First-principles data

* tantalum(V) oxide (Ta2O5) (Cmmm, orthorhombic), pressurized to 2.5 GPa: DFT-PBEsol volume per atom 13.7 Å³ per atom; vs experimental value: Ta2O5 (Pmmm) at ambient pressure: volume 12.73 Å³/atom (diffraction)
* GeSc2Se2Te2 (I-4m2, tetragonal): PET-MAD-S 1.6 (machine-learned potential) volume per atom 26.8 Å³ per atom
* PbBiSbTe4 (I-4m2, tetragonal), pressurized to 1 GPa: DFT-PBEsol volume per atom 33.6 Å³ per atom
* ruthenium diselenide (RuSe2) (Pnnm, orthorhombic): DFT-PBE volume per atom 19.0 Å³ per atom; vs experimental value: RuSe2 (Pa-3): volume 17.41 Å³/atom (diffraction)
* Co2GaAl (P4/mmm): PET-OMat-S (machine-learned potential) volume per atom 11.8 Å³ per atom
* Cs2Zn3N2S (P6/mmm, hexagonal): MACE-MPA-0+D3(BJ) (machine-learned potential) volume per atom 28.2 Å³ per atom
* LiVF3 (R-3, rhombohedral), (0001) in-plane biaxial strain of -1.5%: DFT-PBEsol volume per atom 9.9 Å³ per atom
* SnZrWSe6 (P3m1, trigonal): rev-vdW-DF2 volume per atom 23.8 Å³ per atom
* In3Ga5N8 (Pm, monoclinic): GFN1-xTB (tight binding) volume per atom 14.4 Å³ per atom
* In3GaTe2Se2 (P3m1), +2% uniaxial strain along [1-100]: PBE+D3(BJ) volume per atom 31.1 Å³ per atom
* Hf2Zr3C5 (R-3m, rhombohedral): PET-OMat-S (machine-learned potential) volume per atom 12.8 Å³ per atom
* BaCuRuAs2 (I-4m2, tetragonal): DFT (LDA) volume per atom 20.2 Å³ per atom
* CdMg2ZnO4 (Amm2), -1.2% biaxial strain in the (001) plane: PET-OMAD-S (machine-learned potential) volume per atom 13.3 Å³ per atom
* GaInAsN (R3m, rhombohedral): PW91 volume per atom 20.2 Å³ per atom
* CaSnF4 (R-3m, rhombohedral): DFT-PBEsol volume per atom 14.7 Å³ per atom
* In2PBr (P-6m2, hexagonal): DFT (LDA) volume per atom 31.8 Å³ per atom
* Li2MnF4 (Cmmm, orthorhombic), (001) in-plane biaxial strain of -2%: MACE-MPA-0 (machine-learned potential) volume per atom 11.9 Å³ per atom
* InGaN2 (P3m1, trigonal): GFN1-xTB (tight binding) volume per atom 15.0 Å³ per atom
* TiW4Ru5 (P4/mmm, tetragonal), (001) in-plane biaxial strain of +2.4%: DFT-r2SCAN volume per atom 15.1 Å³ per atom
* Sn2GeSiO8 (C2, monoclinic), +1.5% axial strain in the [100] direction: MACE-MPA-0 (machine-learned potential) volume per atom 18.3 Å³ per atom
* Ni3Ag3GaBi (Pmm2), at 10 GPa: PET-OMat-S (machine-learned potential) volume per atom 14.9 Å³ per atom
* SnSi7 (R3, rhombohedral): GFN1-xTB (tight binding) volume per atom 20.5 Å³ per atom
* gallium monophosphide (GaP) (R-3m, rhombohedral), pressurized to 8 GPa: GFN1-xTB (tight binding) volume per atom 21.2 Å³ per atom; vs experimental value: GaP (F-43m) at ambient pressure: volume 20.24 Å³/atom (diffraction)
* NaAg3I4 (P-43m, cubic): vdW-DF-C09 volume per atom 36.4 Å³ per atom